Simulation summary

PET-MAD-S 1.6 (machine-learned potential) run on D019 V3Sn, -1.5% biaxial strain in the (0001) plane finished: atomic volume = 15.1 Å3/atom [observed: unstrained V3Sn (P63/mmc): volume = 15.99 Å³/atom (diffraction)]
rVV10 run on C4F12O5Sb2 (C2/c, No. 15), at 4 GPa finished: lowest zone-center optical phonon frequency (negative if imaginary) = 39.37 cm-1
PBE0 run on ordered Rb0.5Na2.5As (Immm, No. 71), +0.5% biaxial strain in the (010) plane finished: computed minimum direct energy gap = 0.915 eV
PBEsol run on ZrTiMn2Co2 (P-4m2) finished: electronic density of states near the Fermi level (within about 0.4 eV) = 1.297 states/eV per atom, near-E_F spin polarization = -6.44 %, max. atomic spin moment m_s = 0.905 μB